{"compound": "Zn5S4Te", "space_group": "I-4m2", "method": "r2SCAN", "lowest Γ-point phonon frequency excluding acoustic modes (imaginary reported as negative) [cm⁻¹]": 52.16, "lattice thermal conductivity (κxx + κyy + κzz)/3 at 300 K [W/(m·K)]": 12.53, "lattice thermal conductivity perpendicular to the c axis at 300 K [W/(m·K)]": 14.82, "directionally averaged lattice thermal conductivity at 300 K without isotope scattering [W/(m·K)]": 13.14}
{"compound": "PtCd3", "space_group": "P4/mmm", "method": "BEEF-vdW", "remark": "doubtful", "avg. Fermi velocity vF [10⁵ m/s]": 8.274}
{"compound": "V5Ga", "space_group": "Cmmm", "system": "on the lattice of V5Si", "method": "PBEsol", "DOS within ~0.2 eV of EF [states/eV per atom]": 1.007}
{"compound": "BiGaSb2S6", "space_group": "R3m", "method": "rVV10", "theoretical band-gap energy [eV]": 0.41}
{"compound": "GeBi2S4", "space_group": "R-3m", "system": "at 1.5 GPa", "method": "LDA", "lowest Γ-point phonon frequency excluding acoustic modes (imaginary reported as negative) [cm⁻¹]": 41.22}
{"compound": "SnSi2", "space_group": "I-4m2", "method": "PBEsol", "remark": "doubtful: two programs disagree under PBEsol", "lattice thermal conductivity (κxx + κyy + κzz)/3 at 300 K [W/(m·K)]": 39.54, "lattice thermal conductivity perpendicular to the c axis at 300 K [W/(m·K)]": 43.92, "directionally averaged lattice thermal conductivity at 300 K without isotope scattering [W/(m·K)]": 43.57}
{"compound": "Cl", "space_group": "Cmce", "method": "rVV10", "lowest Γ-point phonon frequency excluding acoustic modes (imaginary reported as negative) [cm⁻¹]": 47.70}
{"compound": "h-boron nitride", "system": "+2.4% biaxial strain in the (0001) plane", "method": "r2SCAN+rVV10", "atomic volume [Å^3/atom]": 9.2, "experiment": "unstrained BN (P63/mmc): volume 9.04 Å³/atom (diffraction)"}
{"compound": "MgLaNi2Ga2", "space_group": "P-3m1", "method": "PET-OMat-S (machine-learned potential)", "compression modulus [GPa]": 81}
{"compound": "ScAsSSe3", "space_group": "P1", "method": "optB88-vdW", "electron effective mass m* [m_0]": 0.59}
{"compound": "PdPtNiSi3", "space_group": "R3m", "method": "PET-OMat-S (machine-learned potential)", "atomic volume [Å^3/atom]": 15.1}
{"compound": "zinc-blende InSb", "space_group": "F-43m", "system": "+2% biaxial strain in the (001) plane", "method": "WC", "theoretical band-gap energy [eV]": 0.00, "experiment": "unstrained InSb (zincblende, F-43m): band gap 0.17 eV (300 K)"}
{"compound": "SrPbHf2S6", "space_group": "Imm2", "method": "LDA", "remark": "doubtful: it includes the strain energy of another functional's geometry", "ΔEf [eV atom⁻¹]": -1.57}
{"compound": "SrMgAu2Zn2", "space_group": "P-3m1", "method": "PET-OMat-S (machine-learned potential)", "compression modulus [GPa]": 55}
{"compound": "Mg3BN3", "space_group": "P4/mmm", "system": "-2.4% uniaxial strain along [001]", "method": "r2SCAN", "atomic volume [Å^3/atom]": 10.5, "experiment": "unstrained Mg3BN3 (P63/mmc): volume 12.46 Å³/atom (diffraction)"}
{"compound": "InAlSb2", "space_group": "P-4m2", "system": "+1% biaxial strain in the (001) plane", "method": "PET-OMAD-S (machine-learned potential)", "atomic volume [Å^3/atom]": 32.0}